First-principles data

Formula, Symmetry, Case, Theory, Remark, Result, measured
tetragonal SrTiO3, "I4/mcm, #140", -3% biaxial strain parallel to (001), PBE, -, theoretical minimum direct band gap 2.169 eV, "unstrained SrTiO3 (perovskite, I4/mcm): band gap = 3.26 eV (single crystal, 3 K, optical absorption)"
hexagonal InGaSeTe, "P-6m2, #187", +1% biaxial strain parallel to (0001), r²SCAN+rVV10, -, ΔE vs. the undeformed cell 1.488 meV per atom; avg. in-plane stress (+ = tension) 0.825 GPa, -
cubic TiAs, "Fm-3m, #225", -1.5% biaxial strain parallel to (001), WC, -, cell volume per atom 16 A^3/atom, -
Ag2MnN2, P-3m1, -, PBEsol, -, lowest optical-branch frequency at the BZ center (negative for an imaginary mode) -101.5 1/cm, -
orthorhombic Ga2AlP3, "Cmc21, #36", +1.6% biaxial strain parallel to (100), PBEsol, -, cell volume per atom 21 A^3/atom, -
trigonal SrInAl2As, "P3m1, #156", -, MACE-MPA-0 (machine-learned potential), without LO-TO splitting, ω_max(Γ) 219 1/cm, -
monoclinic Ge4S2SeTe, "Cm, #8", uniaxial strain ∥ [001]: -1.5%, HSE06@PBE, -, theoretical VBM–CBM gap 0.5 eV, -
RbNiP3O9, R3, -, optB86b-vdW+U, doubtful, electron effective mass 6.96 m_e, -
monoclinic Ga7AlAs8, "Cm, #8", -, HSE06@PBE, -, theoretical VBM–CBM gap 1.0 eV, -
tetragonal Ti2CS2, "I4/mmm, #139", -, r²SCAN+rVV10, -, cell volume per atom 18 A^3/atom, -
orthorhombic Mn2SnS4, "Cmmm, #65", -, r2SCAN, -, magnetization M 0.0 μ_B/atom, -
cubic Mg3ZnTe4, "P-43m, #215", +2% biaxial strain parallel to (111), PBE0@PBE, -, theoretical minimum direct band gap 3.057 eV, -
GeSi7, Amm2, +1% uniaxial strain along [001], GFN1-xTB (tight binding), -, theoretical VBM–CBM gap 0.2 eV, -
Cu3Au-type MnPt3, -, -, PBE, -, average DOS within approximately ±0.2 eV of the Fermi level 0.794 states/eV per atom; average vF 4.157 10⁵ m/s; DOS spin polarization near EF 27.75 %; maximum local spin moment 3.741 μ_B, "ordered moment = 3.6 μB (Cu3Au type, for Mn, 77 K, neutron diffraction and magnetization)"
hexagonal KMnCO3F, "P-6m2, #187", -, r2SCAN, not the ground state, electron effective mass 0.50 m_e, -
tetragonal SrHfO3, -, +1.5% biaxial strain parallel to (001), PBE, -, lattice strain Δd/d0 of the (001) planes -0.711 %, -
triclinic Na7AgB4O10, "P1, #1", -, MACE-MPA-0 (machine-learned potential), -, incompressibility 50 GPa, -
tetragonal YSc2InN4, "P4mm, #99", -, GW (G0W0@PBE), -, theoretical minimum direct band gap 1.196 eV, -
rock-salt BaSe, -, +0.75% biaxial strain parallel to (001), GW (G0W0@PBE), -, theoretical minimum direct band gap 3.287 eV, "unstrained BaSe (NaCl type, Fm-3m): smallest direct gap = 3.66 eV (single crystal, 2 K, direct gap at X point)"
Hf2S3Se, -, "two-dimensional crystal, uniaxial strain εyy = +1.5%, y in-plane and ⊥ shortest lattice vector", PBE, -, theoretical minimum direct band gap 1.010 eV, -
NiAs2, Fm-3m, +1.5% uniaxial strain along [110], MACE-MPA-0 (machine-learned potential), -, cell volume per atom 17 A^3/atom, unstrained NiAs2 (Pnnm): volume = 16.29 Å³/atom (diffraction)
Mg3Ir, P63/mmc, -, PBE, without LO-TO splitting, ω_max(Γ) 366 1/cm, -
rock-salt AlN, -, -, AM05+SOC, -, theoretical minimum direct band gap 5.793 eV, "AlN (F-43m): smallest direct gap = 5.93 eV (film, spectroscopic ellipsometry)"
monoclinic W3Hf2Si10, "C2/m, #12", -, PBE, -, average DOS within approximately ±0.4 eV of the Fermi level 0.268 states/eV per atom, -